* Zr$_{6}$RuGa$_{2}$ (space group P-62m, No. 189): PBEsol elastic constant C$_{33}$ 165.6 GPa, elastic constant C$_{44}$ 56.51 GPa, Hill-averaged Poisson ratio 0.314, v$_{L}$ (polycrystal) 5.028 km/s, v$_{t}$ (polycrystal) 2.620 km/s, Debye temperature Θ$_{D}$ from the average sound velocity 323.6 K
* HfZrI$_{4}$Cl$_{2}$ (space group C2, No. 5), ε$_{biax}$ = +2% in the (001) plane: LDA strain energy 1.410 meV/atom, average of the two in-plane principal stresses (tension taken as positive) 0.433 GPa
* AuCuIn$_{2}$ (space group P3m1, No. 156): LDA calculated bandgap 0.0 eV
* Y$_{2}$RuPt$_{3}$Si$_{4}$ (space group P-4m2, No. 115): PBEsol elastic constant C$_{33}$ 261.8 GPa, elastic constant C$_{44}$ 76.39 GPa, Hill-averaged Poisson ratio 0.313, v$_{L}$ (polycrystal) 5.330 km/s, v$_{t}$ (polycrystal) 2.780 km/s, Debye temperature Θ$_{D}$ from the average sound velocity 362.9 K
* MoWC$_{2}$ (space group P-6m2, No. 187), keeping the NbMoC$_{2}$ lattice: HSEsol elastic constant C$_{33}$ 918.5 GPa, elastic constant C$_{44}$ 286.1 GPa, Hill-averaged Poisson ratio 0.194, v$_{L}$ (polycrystal) 7.643 km/s, v$_{t}$ (polycrystal) 4.708 km/s, Debye temperature Θ$_{D}$ from the average sound velocity 705.0 K
* AgNi2Sn4 (space group R-3m): r²SCAN crystallographic density D$_{x}$ 8.358 g/cm³, average distance from each atom to its closest neighbor 2.638 Å, lattice parameter a 4.237 Å, lattice parameter c 26.84 Å, mean Ni-site bond distance (CN = 8) 2.657 Å
* CuZn$_{2}$Ge (space group P6$_{3}$/mmc, No. 194): PBEsol N(E) within ~0.2 eV of E$_{F}$ 0.355 states/eV per atom
* MnB4 (space group Immm), +2.4% biaxial strain in the (100) plane: PBEsol N(E) within ~0.2 eV of E$_{F}$ 0.175 states/eV per atom, spin polarization near E$_{F}$ -1.55 %, maximum site-projected spin moment 0.533 Bohr magnetons, strain energy 19.19 meV/atom, average of the two in-plane principal stresses (tension taken as positive) 17.12 GPa
* BaAu$_{2}$ (space group P6/mmm, No. 191): PBEsol atomic volume 27 A^3/atom [expt.: volume 27.44 Å³/atom (diffraction)]
* WMoPt2 (space group Cmmm): RPA@r²SCAN formation energy per atom -0.3 eV/atom
* TiF3Cl (space group Pm-3m): PBEsol atomic volume 12 A^3/atom
* CuAlS$_{2}$ (space group P6$_{3}$/mmc, No. 194): MACE-MPA-0 (machine-learned potential) formation energy per atom -0.7 eV/atom
* CaZnSn$_{4}$ (space group Immm, No. 71): PBEsol N(E) within ~0.2 eV of E$_{F}$ 0.425 states/eV per atom
* Y$_{2}$Se$_{3}$ (space group P-3m1, No. 164), +1.5% shear, axes [1-100] and [0001]: PBEsol average distance from each atom to its closest neighbor 2.818 Å, shortest Y–X distance (X in the first shell) 2.748 Å, longest Y bond length in the first coordination shell 3.146 Å
* Mn$_{2}$Pd$_{3}$Au$_{3}$ (space group Pmmm, No. 47): HISS N(E) within ~0.2 eV of E$_{F}$ 0.193 states/eV per atom, spin polarization near E$_{F}$ 36.39 %, maximum site-projected spin moment 4.609 Bohr magnetons
* BaSrAgAs (space group F-43m): PBEsol lowest zone-center optical phonon frequency (negative if imaginary) 72.89 cm-1, threshold energy for strong absorption (10 per micrometer) 0.566 eV, power reflection coefficient at 589 nm 38.27 %, n at 589 nm 3.833, imaginary part of the refractive index at 589 nm 1.215, n at 193 nm 0.868